With r2SCAN, we obtain for TlSe-type thallium indium disulfide ([001]–[100] shear strain: +4.5%) a calculated smallest direct gap of 1.257 eV. Experiment gives unstrained TlInS2 (monoclinic layered, C2/c) a smallest direct gap of 2.28 eV (300 K, optical measurements). With HSE06@PBE, we obtain for lithium thioindate (Pna2₁, orthorhombic) ([100]–[010] shear strain: +1.5%) a calculated smallest direct gap of 3.105 eV. Experimentally, unstrained LiInS2 (Pna21) has a band gap of 3.56 eV (298 K). With HSE06@PBE, we obtain for GeSiO₄ (Cmmm, orthorhombic) (+0.8% axial strain in the [100] direction) a calculated smallest direct gap of 4.997 eV. With HSE06@PBE, we obtain for a sheet of In6TeS5 (-1.5% uniaxial strain along a shortest lattice vector) a calculated smallest direct gap of 2.895 eV. Calculations on MgTlH₃ (Pm-3m, cubic) (+3% biaxial strain parallel to (110), zero out-of-plane strain) with HSE06@PBE yield a calculated smallest direct gap of 3.778 eV. With GW (G0W0 from PBE), we obtain for zinc oxide (P6₃/mmc, hexagonal) a calculated smallest direct gap of 1.890 eV. As measured, ZnO (P63mc) has a band gap of 3.37 eV (300 K). With HSE06@PBE, we obtain for a sheet of HfZrS4 (+2% biaxial strain in its plane) a calculated smallest direct gap of 2.340 eV. With PBE, we obtain for Cu₂ZnHfSe₄ (I-42m, tetragonal) a calculated smallest direct gap of 0.954 eV.